Simulation summary

Formula & Symmetry & Case & measured & Method & Remark & Result \\
\hline
O-bound Ru(CO)3(TMM·H) complex from the reaction of Ru(TMM)(CO)3 (TMM = trimethylenemethane) with surface O-H on amorphous SiO2 having 4.1 OH per nm² & - & reaction Ru(CO)3(tmm·H)* + H2 → Ru(CO)2(tmm·H)(H2)* + CO, 1.45 nm² cell & - & r2SCAN+rVV10 & not checked against measurements; one patch of a glass that a learned potential made; the slab has a lower form & reaction energy (from the separated reactants to the adsorbed products) 0.92 eV; reaction energy (from the separated reactants to the separated products) 1.09 eV; desorption energy of the gaseous product 0.17 eV \\
Au2InLu & Fm-3m & - & a = 6.822 Å & DFT-PBEsol & - & lattice constant a 6.809 Å \\